DFT results

crystal, space group, theory, remark, theoretical band gap [eV], observed
Ag15InAl16Te8S24, P1, HSEsol, -, 1.77, -
Zn6GaZrTiO4N5, #9, hybrid DFT (HSE06), -, 3.08, -
Ba2SrTi2O7, P4/nmm, hybrid DFT (HSE06), -, 3.36, -
CdZnSeS, #156, hybrid DFT (HSE06), -, 2.24, "Cd0.5Zn0.5S0.5Se0.5 (wurtzite, P63mc): band gap 2.45 eV (film, 300 K, optical transmission)"
Ba31O30(OH)Br, P1, PBE0, -, 4.23, -
TcB6O12, P-1, hybrid DFT (HSE06), -, 1.56, -
ordered Mg0.5Zn0.5S, #160, hybrid DFT (HSE06), -, 3.58, -
TmWN3, #15, hybrid DFT (HSE06), 4f levels left out, 3.25, -
CdI2-type silicon disulfide, #164, HSE06+D3, -, 2.23, -
Cs9K3B24O40Br4, R3m, PBE0, -, 7.07, -
zirconium germanate (ZrGeO4), #88, DD-r²SCANH with spin-orbit coupling, -, 6.64, -
BiAl5Si2Te4, C2/m, r²SCAN+D4, -, 0.68, -
Ca23PbW7PoO48, #1, r²SCANh, -, 2.93, -
NbSe2S2, #12, hybrid DFT (HSE06), -, 1.38, -
CaLaScHfO6, Pc, DFT (r2SCAN), -, 4.65, -
KBaVO3(SeO3), #57, hybrid DFT (HSE06), -, 3.20, -
Ca8NbMo7O32, P-4, r²SCAN+U, -, 0.00, -
Fe3Co2Si5, #19, DFT (r2SCAN), -, 0.00, -
KSr2Ni5Ge5, P4/nmm, DFT-PBEsol, -, 0.00, -
Ca2Mo3O8, #186, hybrid DFT (HSE06), -, 2.78, -
MgGaPSe, #160, hybrid DFT (HSE06), -, 2.34, -
CsSi3BP4, #11, an optimally tuned hybrid with spin-orbit coupling, -, 2.36, -
lanthanum tantalate (LaTaO4), #15, hybrid DFT (HSE06), -, 5.66, -
Al3AsP2, #36, hybrid DFT (HSE06), -, 2.56, -